Calculated properties

Co3Zn2O8 [P63mc] by GGA-PBEsol → maximum local spin moment 0.605 μB
Zn3Al5 [P2/m, #10], Mg-on-Zn substitution (next to 9 Al and 3 Zn), Mg doping level: 8.33% by AM05 → density of states N(E) averaged over approximately EF ± 0.4 eV 0.326 states/eV per atom
Zn2Al3 [Immm, #71] by GGA-PBEsol → enthalpy of formation 0.03 eV/atom
alpha-ThSi2 by r²SCAN → lattice parameter a 4.141 Å, length of lattice vector c 14.38 Å, density ρ 7.767 g/cm³, nearest-neighbor distance averaged over all atoms 2.647 Å, shortest nearest-neighbor distance 2.388 Å [observed: a = 4.13, c = 14.35 Å (ThSi2 type), density 7.96 g/cm³ (α)]
Na3SbO4 [P2/c, #13], N-on-O substitution (5-fold site), N doping level: 12.5% by r²SCAN (remark: doubtful) → maximum local spin moment 0.596 μB
Ti3CN2(100) surface [C2/m, #12], d_slab = 9.0 Å by r²SCAN → density of states N(E) averaged over approximately EF ± 0.2 eV 0.410 states/eV per atom
Au2InGa2 [P63/mmc, #194], neutral B interstitial, 30-atom simulation cell, with respect to the elemental phases by PET-MAD-S 1.6 (machine-learned potential) → formation energy E_f 2.46 eV
Sn3S5Se [Cm], sheet, 1 layer by PET-MAD-S 1.6+D3(BJ) (machine-learned potential) → energy of cleavage 0.29 J m-2
rock-salt TiN [Fm-3m], (001) surface, 8.4 Å film by GGA-PBEsol → surface energy σ 1.56 J m-2
KBiPb [Imma] by LDA → calculated E_gap 0.00 eV
Si5C [I-4m2] by PET-MAD-S 1.6 (machine-learned potential) → mean atomic volume 16.4 Å³/atom
TiWSi4 [F222, #22], neutral Si vacancy defect (next to 9 Si, 3 Ti and 2 W), 36-atom simulation cell, with respect to the elemental phases by PET-OMAD-S (machine-learned potential) → formation energy E_f 1.70 eV
TiTaCN [R3m, #160] by r²SCAN → density of states N(E) averaged over approximately EF ± 0.4 eV 0.322 states/eV per atom
TaPbS2(11-20) surface [P63/mmc, #194], d_slab = 6.8 Å by r²SCAN+SOC (remark: doubtful: it includes the strain energy of another functional's geometry) → surface energy σ 1.02 J m-2
Li3Al2 [R-3m, #166] by GGA-PBEsol → density of states N(E) averaged over approximately EF ± 0.4 eV 0.191 states/eV per atom
K4HgP2 [R-3m, #166] by r²SCAN → lattice parameter a 5.652 Å, length of lattice vector c 27.12 Å [observed: a = 5.671, c = 26.977 Å (diffraction)]
YAgTe2(100) surface [P-421m, #113], d_slab = 3.5 Å by r²SCAN → ionization potential (IP) 5.20 eV
Mn2V2O7 [C2/m, #12] by GGA-PBEsol → lattice parameter a 6.240 Å, lattice parameter b 8.634 Å, length of lattice vector c 5.009 Å [observed: a = 6.71, b = 8.726, c = 4.97 Å (on the paper's own axes)]
C, substitutional P in a sheet, 1 out of 32 by LDA (remark: doubtful) → electron affinity χ 4.54 eV
ThCo2As2(100) surface [P4/nmm, #129], d_slab = 4.1 Å by GGA-PBEsol → maximum local spin moment 0.000 μB
NbWMo2 [Cmm2, #35] by GGA-PBE (remark: without LO-TO splitting) → highest optical phonon frequency at Γ 245 1/cm
Zr2ScRu3P3 [Amm2, #38] by rSCAN (remark: doubtful: it includes the strain energy of another functional's geometry) → mixing enthalpy with respect to P-62m ScRuP and P-62m ZrRuP 7.901 meV atom⁻¹
LiLaInGa5 [P4/mmm] by GGA-PBEsol → lattice parameter a 4.322 Å, length of lattice vector c 8.419 Å, density ρ 6.432 g/cm³, nearest-neighbor distance averaged over all atoms 2.954 Å, average nearest-neighbor distance around In (CN = 12) 2.965 Å, average nearest-neighbor distance around Ga (CN = 12) 3.044 Å
chalcopyrite AgInSe2, neutral antisite In on the Ag sublattice, 32-atom simulation cell, with respect to the elemental phases by PET-OMAD-S+D3(BJ) (machine-learned potential) → formation energy E_f 0.37 eV